KHf2N3 [P-3m1]; DFT (PBEsol); harmonic average of the effective mass of holes over crystal directions: 0.449 m_0; G_Hill: 87.92 GPa; polycrystalline Young's modulus (Hill): 219.0 GPa; C11: 348.6 GPa; C12: 103.0 GPa
Cr7Ge [Pm-3, No. 200]; DFT (PBEsol); lowest Γ-point phonon frequency excluding acoustic modes (imaginary reported as negative): 163.5 cm^-1
NbW2Au3 [P4/mmm, No. 123]; PET-OMat-S (machine-learned potential); C44: 113.9 GPa; Poisson's ratio (Voigt–Reuss–Hill average): 0.362; vL (polycrystal): 4.103 km s⁻¹; aggregate shear-wave velocity VS: 1.910 km s⁻¹; θD from elastic constants: 249.1 K
SrMgAu2Si2 [P-3m1, No. 164]; DFT (r2SCAN); electronic DOS in a window of about ±0.2 eV centered on the Fermi energy: 0.350 states/eV per atom
GaAlS3 [R32, No. 155]; PET-OMAD-S (machine-learned potential); bulk modulus K: 95 GPa
NbW3 [P4/mmm, No. 123]; SOGGA; cell volume per atom: 16.0 Å³/atom
TiRh2NiB [P4/mmm, No. 123]; DFT (r2SCAN); density: 8.551 g cm⁻³; mean nearest-neighbour (NN) spacing: 2.132 Å; lattice constant a: 4.053 Å; unit-cell edge length c: 3.821 Å; mean Ti-site bond distance (CN = 12): 2.812 Å
MoCu [P4/mmm, No. 123]; DFT (PBEsol) (remark: without LO-TO splitting); top zone-centre optical mode: 257 cm^-1
In4PAsBi2 [P-42m, No. 111]; hybrid DFT (HSE06); calculated bandgap: 0.00 eV
CdSb2 [Pna21, No. 33]; DFT (r2SCAN); cell volume per atom: 36.0 Å³/atom
RhCo7 [Fm-3m, No. 225], with the lattice vectors of RhCu7; DFT-LDA; magnetic moment per atom: 1.54 μB/atom
Ga3ScO6 [R-3]; MACE-MPA-0 (machine-learned potential); enthalpy of formation: -2.30 eV/atom
Rb2HgF5 [P4/mmm, No. 123]; PET-MAD-S 1.6 (machine-learned potential); cell volume per atom: 20.9 Å³/atom
Zn2SnPbSb4 [I-4, No. 82], at 3 GPa; DFT (PBEsol); calculated bandgap: 0.00 eV
KZrF5 [Immm, No. 71], (001) plane strained biaxially by -0.5%; r2SCAN+SOC; cell volume per atom: 20.0 Å³/atom; vs lab value: unstrained KZrF5 (P-1): volume 13.64 Å³/atom (293 K, diffraction)
HfV2In4 [I4/mmm, No. 139]; rSCAN (remark: doubtful: it includes the strain energy of another functional's geometry); enthalpy of formation: 0.08 eV/atom
Ca3CdO4 [Cmmm, No. 65]; SG4; calculated bandgap: 2.59 eV
In3GaSe3S [R3m, No. 160]; mTASK; CBM effective mass: 0.20 m_0
Zr2Zn [C2/m, No. 12]; hybrid DFT (HSE06); cell volume per atom: 20.6 Å³/atom
Zn5S4Te [R3m, No. 160]; HISS+SOC; cell volume per atom: 21.2 Å³/atom
TiRhZn [P-3m1, No. 164]; TM; cell volume per atom: 14.3 Å³/atom
Al2ScPd2 [C2/m], on the lattice of Mg2ScPd2; hybrid DFT (HSE06); electronic DOS in a window of about ±0.2 eV centered on the Fermi energy: 0.238 states/eV per atom
SrMg2AsP [P-3m1], 2 + 2 superlattice; GLLB-SC; calculated bandgap: 2.70 eV
Sr6Bi3I2Br [C2/m, No. 12]; DFT (r2SCAN); enthalpy of formation: -1.57 eV/atom
Pb2CdS3 [P-3m1, No. 164]; DFT-LDA (remark: doubtful); CBM effective mass: 0.24 m_0
Sn6Si5Ge [Cm, No. 8]; r2SCAN+D3(BJ); harmonic average of the effective mass of holes over crystal directions: 0.099 m_0; excess enthalpy over a mechanical mixture of Imm2 SnGe and Imm2 SnSi: 6.033 meV per atom
SrCaAu2Ag2 [C2/m, No. 12]; DFT (PBEsol); cell volume per atom: 23.4 Å³/atom
TiPb2O6 [P-31m, No. 162]; WC; enthalpy of formation: -1.47 eV/atom
NbCu2 [I4/mmm, No. 139], with the lattice vectors of NbPt2; hybrid DFT (HSE06); electronic DOS in a window of about ±0.2 eV centered on the Fermi energy: 0.602 states/eV per atom; mean Fermi velocity ⟨vF⟩: 4.025 10⁵ m/s
ScAgSe2 [R3m, No. 160], uniaxially strained by +3% along [0001]; DFT (r2SCAN); lattice constant a: 3.885 Å; unit-cell edge length c: 22.04 Å; density: 5.373 g cm⁻³; mean nearest-neighbour (NN) spacing: 2.652 Å; minimum first-shell distance around Sc: 2.682 Å; longest Sc bond length in the first coordination shell: 3.297 Å; vs lab value: unstrained ScAgSe2 (orthorhombic, AgErSe2 type, P212121): density 5.33 g/cm³ (X-ray density)
AuAsTe4 [C2/m, No. 12]; optB88-vdW (remark: doubtful: it includes the strain energy of another functional's geometry); enthalpy of formation: 0.00 eV/atom
CuZn2AlTe4 [I-42m, No. 121]; PET-OMat-S (machine-learned potential) (remark: without LO-TO splitting); top zone-centre optical mode: 294 cm^-1